DFT results

When the (010) monoclinic KO₃Cl surface (film thickness 5.6 Å) is calculated with revTPSS, the computed Eg (direct) is 5.976 eV. Experimentally, bulk KO3Cl (P21/m) has a band gap of 8.0 eV (reflection and photoemission yield spectra).

When the (11-20) surface of wurtzite CdSe [P63mc] (8.6 Å film) is calculated with HSE06@PBE, the computed Eg (direct) is 2.353 eV. In experiments on bulk CdSe (P63mc), the band gap is 1.8 eV (295 K).

When the (010) monoclinic MgZnO₂ surface [Cm] (film thickness 6.5 Å) is calculated with HSE06@PBE, the computed Eg (direct) is 3.877 eV. In the lab, MgZnO2 (alloy, P63mc) shows a band gap of 4.5 eV (film).

We ran DFT-LDA on the (110) surface of Pb2SSe [P4/mmm] (12.0 Å film) and found that its computed Eg (direct) is 0.922 eV. As measured, bulk PbS0.5Se0.5 (alloy, Fm-3m) has a band gap of 0.33 eV (300 K).

When Ge4SSe3 [Pmc21] is calculated with DFT-LDA, the computed Eg (direct) is 0.733 eV.

When wurtzite AlN [P63mc] is calculated with r²SCAN+D3(BJ), the computed Eg (direct) is 4.796 eV. As measured, AlN (P63mc) has a band gap of 6.2 eV (wurtzite, 298 K).

We ran GGA-PBEsol on orthorhombic InGaP₂ [Pmn2₁] and found that its computed Eg (direct) is 0.972 eV. In experiments on Ga0.5In0.5P (alloy, F-43m), the band gap is 1.9 eV (298 K, direct, random alloy (disordered Ga/In)).

We ran DFT-LDA on a sheet of PbSb2Te4 [R-3m] (2 layers) and found that its computed Eg (direct) is 0.422 eV.

When the (110) tetragonal Li₂ClF surface [P4/mmm] (film thickness 11.9 Å) is calculated with PBEsol+D3(BJ) (remark: doubtful: the cells may differ in a second way, such as a distortion that only some of them made, so their differences needn't come from the stated change), the computed Eg (direct) is 6.864 eV.

We ran HSE06@PBE on a nanosheet of monoclinic WSeS [C2/m] (1-layer-thick film) and found that its computed Eg (direct) is 2.290 eV. In the lab, WSeS (alloy, P63/mmc) shows an optical gap of 1.77 eV (1 layer, micro-photoluminescence peak).

When the (110) orthorhombic TlPbI₃ surface [Cmcm] (film thickness 4.4 Å) is calculated with HSE03, the computed Eg (direct) is 2.156 eV. Experimentally, bulk TlPbI3 (Cmcm) has a band gap of 2.25 eV (single crystal).

When the (112̄0) rhombohedral InGa₂Al₂As₅ surface [R3m] (film thickness 4.1 Å) is calculated with GGA-PBE, the computed Eg (direct) is 1.856 eV.

When the (112̄0) rhombohedral GaAlN₂ surface [R3̄m] (film thickness 5.9 Å) is calculated with DFT-LDA (remark: doubtful: the gap is so narrow that the bands may be crossed or inverted), the computed Eg (direct) is 0.059 eV.

We ran MS2 on a nanosheet of Ge₄H (outermost H replaced by Cl) and found that its computed Eg (direct) is 0.376 eV.

We ran HSE06@PBE on the (112̄0) rhombohedral Cs₂O surface [R3̄m] (film thickness 4.3 Å) and found that its computed Eg (direct) is 1.955 eV. Experiment gives bulk Cs2O (R-3m) a smallest direct gap of 2.2 eV (powder, 4.2 K, optical absorption).

We ran HSE06 hybrid DFT on a sheet of ZrTi2SnS8 [P2] (2 layers) (remark: doubtful: the cells may differ in a second way, such as a distortion that only some of them made, so their differences needn't come from the stated change) and found that its computed Eg (direct) is 1.271 eV.